## ZrCuGe2 (space group P4/nmm), Pd substituting for Cu, 1 in 8
r²SCAN results
electronic DOS in a window of about ±0.4 eV centered on the Fermi energy: 0.397 states/eV per atom

## InGa6As5Sb2 (space group Imm2), neutral Ga vacancy (site 5 of 6), 28-atom cell, from the pure elements
HSE06 results
remark: doubtful: it includes the strain energy of another functional's geometry
formation energy: 2.32 eV

## wolframite-type MgWO4
r²SCAN+rVV10 results
calculated widest band gap in the vicinity of the Fermi level: 3.799 eV
calculated electronic gap between occupied and empty levels: 3.799 eV
expt.: band gap = 4.95 eV (77 K, excitation threshold of thermally stimulated luminescence)

## InBiTe (space group #62)
r²SCAN results
unit cell dimension a: 17.43 Å
lattice parameter b: 4.432 Å
unit-cell edge length c: 5.605 Å
mass density: 6.926 g/cm³
average nearest-neighbor distance: 2.877 Å
smallest interatomic separation: 2.862 Å

## Ti3TaNb, thin film exposing the (110) face, film thickness ~10 Å, plane indexed on the ordered lattice
r²SCAN results
E_vac − E_F: 3.59 eV

## (110) Ca4Ga2N surface (space group #141), 8.4-Å-thick slab
GGA-PBEsol results
electronic DOS in a window of about ±0.2 eV centered on the Fermi energy: 0.423 states/eV per atom

## MgSn4ZnO6 (space group Cm)
HSE06+D3 results
unit cell dimension a: 16.12 Å
lattice parameter b: 5.388 Å
unit-cell edge length c: 4.807 Å
mass density: 5.256 g/cm³
average nearest-neighbor distance: 2.050 Å
angle between the a and c axes of the conventional cell: 91.84 deg

## ordered PtS0.5Se1.5, Al_Pt defect (next to 6 Se) in a sheet, 1 out of 12
r²SCAN results
calculated widest band gap in the vicinity of the Fermi level: 1.371 eV
calculated electronic gap between occupied and empty levels: 0.000 eV

## (100) MoCr4 surface (space group #87), 6.5-Å-thick slab
HSE06 results
calculated band gap E_g: 0.00 eV

## Au6Sn2Bi (space group #15), Mn_Bi defect, 1 out of 4
GGA-PBEsol results
electronic DOS in a window of about ±0.4 eV centered on the Fermi energy: 0.384 states/eV per atom
spin polarization P close to the Fermi level: -2.03 %
total spin moment per cell: 4.167 μ_B
maximum local spin moment: 4.153 μ_B

## Au3Cu8 (space group #12)
GGA-PBEsol results
mean atomic volume: 13.0 A^3/atom

## MgY2Ni (space group P4/mmm)
r²SCAN+rVV10 results
formation energy from the elements: -0.22 eV atom⁻¹